We ran MACE-MPA-0 (machine-learned potential) on Ga5Al3N8 (Cm) ((001)-plane biaxial strain: -1.2%) and found that its volume is 11 Å^3/atom.
In the lab, YSe (Fm-3m) shows a volume of 23.19 Å³/atom (diffraction). When rocksalt YSe (Fm-3m) is calculated with LDA, the volume is 22 Å^3/atom.
Experiment gives CuSe (P63/mmc) a volume of 19.31 Å³/atom (diffraction). We ran PBE on CuSe (P63mc) and found that its volume is 21 Å^3/atom.
When WSnS3Se (P3m1) is calculated with PBE+D3(BJ), the volume is 20 Å^3/atom.
We ran PBEsol on Pd4GeSi3 (Pm) and found that its volume is 15 Å^3/atom.
We ran r2SCAN on BaSr2Zr3O9 (P-3m1) and found that its volume is 14 Å^3/atom.
We ran r²SCAN+D3(BJ) on ZrPtSe4 (P2/m) (at 0.5 GPa) and found that its volume is 23 Å^3/atom.
In the lab, BaGa2Si2O8 (C2/c) shows a volume of 14.71 Å³/atom (diffraction). We ran PBEsol on BaGa2Si2O8 (P-3) and found that its volume is 15 Å^3/atom.
Experiment gives CuNbO3 (C2/m) a volume of 13.54 Å³/atom (diffraction). When CuNbO3 (R-3c) is calculated with PBE, the volume is 11 Å^3/atom.
When SnTe2 (Fd-3m) is calculated with PET-OMAD-S (machine-learned potential), the volume is 30 Å^3/atom.
As measured, SnS (Pnma) has a volume of 24.54 Å³/atom (diffraction). We ran vdW-DF2 on α-SnS (Pnma) and found that its volume is 30 Å^3/atom.
When half-Heusler HfPtGe (F-43m) is calculated with PBEsol, the volume is 19 Å^3/atom.
Experimentally, Fe (Im-3m) has a volume of 11.70 Å³/atom (8 K, diffraction). When bcc Fe is calculated with PBEsol, the volume is 11 Å^3/atom.
Experimentally, unstrained FeNi (P4/mmm) has a volume of 11.49 Å³/atom (diffraction). When L10 FeNi (-2% axial strain in the [110] direction) is calculated with PBEsol, the volume is 11 Å^3/atom.
We ran GFN1-xTB (tight binding) on In8P3As5 (Pm) ((001)-plane biaxial strain: +1%) and found that its volume is 28 Å^3/atom.
In the lab, Si (Fd-3m) shows a volume of 20.02 Å³/atom (diffraction). We ran modified Tersoff (force field) on open-framework Si (Si24) (remark: doubtful: it relaxed to a cell whose proportions differ from the given one's by over 8%) and found that its volume is 22 Å^3/atom.
When PdZnP4 (Pc) is calculated with PET-MAD-S 1.6 (machine-learned potential), the volume is 17 Å^3/atom.
When BaCaAu2Si2 (Pmm2) is calculated with PBEsol, the volume is 24 Å^3/atom.
We ran SevenNet-l3i5 (machine-learned potential) on Ti3NbSi8 (C222) and found that its volume is 14 Å^3/atom.
In experiments on ZnO (P63mc), the volume is 11.80 Å³/atom (diffraction). We ran LDA on wurtzite ZnO (P63mc) and found that its volume is 11 Å^3/atom.
In experiments on Pd (Fm-3m), the volume is 14.75 Å³/atom (diffraction). We ran AM05 on Pd and found that its volume is 14 Å^3/atom.
When NbMo (Cmm2) ((001)-plane biaxial strain: -0.5%) is calculated with PET-OMAD-S (machine-learned potential), the volume is 16 Å^3/atom.
We ran PET-MAD-S 1.6 (machine-learned potential) on PdAg3 (Cmmm) and found that its volume is 17 Å^3/atom.
When MgCNi3 (Pm-3m) is calculated with SevenNet-l3i5 (machine-learned potential), the volume is 11 Å^3/atom.
When Ba3ZrTi2O9 (Pmm2) (-2.4% axial strain in the [010] direction) is calculated with PET-OMat-S (machine-learned potential), the volume is 14 Å^3/atom.
We ran PET-MAD-S 1.6 (machine-learned potential) on WMoO6 (P21) and found that its volume is 14 Å^3/atom.
We ran GFN1-xTB (tight binding) on GeSi2N4 (P21/m) ((100)-plane biaxial strain: -0.5%) and found that its volume is 12 Å^3/atom.
When InAuS3 (Cc) ((001)-plane biaxial strain: +1.5%) is calculated with PET-OMAD-S (machine-learned potential), the volume is 24 Å^3/atom.
We ran PBE on SrSnNbTiO6 (F-43m) (+1.5% biaxial strain in the (001) plane) and found that its volume is 13 Å^3/atom.
Measurements on HfN (Fm-3m) find a volume of 11.53 Å³/atom (diffraction). When B1 HfN is calculated with LDA, the volume is 11 Å^3/atom.
When W2MoSi6 (C222) is calculated with MACE-MPA-0 (machine-learned potential), the volume is 13 Å^3/atom.
We ran PBEsol on Zr4Hf3N7 (C2/m) ((001)-plane biaxial strain: +1%) and found that its volume is 12 Å^3/atom.